According to RPBE, the (100) surface of CoRu3In (Cm) (slab: large) has an adsorption energy of atomic hydrogen at the GGA-RPBE level of -0.29 eV, an adsorption energy of atomic nitrogen at the GGA-RPBE level of -0.67 eV and a difference in energy of adsorption (H minus N) at the GGA-RPBE level of 0.386 eV. At the r2SCAN level, a dilute Be solute in TaNb4C4 (I4/m) shows an enthalpy of solution of Be substituting for C of 1.32 eV, an enthalpy of solution of Be substituting for C at the solubility limit of 1.48 eV and a volume change per Be atom substituting for C of 4.5 Å3. At the r2SCAN level, the (010) surface of BaPd3Au2 (Cmmm) shows a surface formation energy of 1.14 J/m². According to r2SCAN, Ir1 Li2 Mg1 (P$\bar{4}$3m) has a net magnetization of 0.00 Bohr magnetons per atom. At the the study of adsorption in HSE06 (starting from r2SCAN's structures) level, a (110)-oriented surface of Mo3 Nb4 Ti1 (Im$\bar{3}$m) shows a HSE06 adsorption energy of CO of -2.84 eV. At the r2SCAN level, ordered Hf$_{0.5}$Ti$_{0.5}$N (P4/mmm) (remark: 99% if the elements aren't told apart) shows a relative area of the most exposed facet family in the Wulff construction of 67 %. According to r2SCAN, without spin-orbit coupling, over all directions, B1 Cu2 In1 S4 (I$\bar{4}$) has an effective mass of electrons of 0.24 mₑ. At the r2SCAN level, SmCuO2 (R-3m) shows a volume per atom of 16.5 Å³/atom. In the lab, SmCuO2 (R-3m) shows a volume of 16.51 Å³/atom (diffraction). At the r2SCAN+rVV10 level, Cu8 Zn3 (C2/m) shows a formation energy per atom of -0.08 eV per atom. At the r2SCAN level, Ca1 O8 V2 Zr1 (I$\bar{4}$) shows a shear elastic modulus of 62 GPa and an E of 165 GPa. According to r2SCAN, NaV8O14 (Pmc21) has a mass density of 4.62 g/cm3, an energy above the convex hull of competing phases of 168 meV/atom, a cohesive energy of 5.87 eV per atom and a N(E$_{F}$) of 0.15 per eV per atom. According to r2SCAN0, F6 Mg1 Sn1 (Fm$\bar{3}$m) has a computed bandgap of 9.21 eV.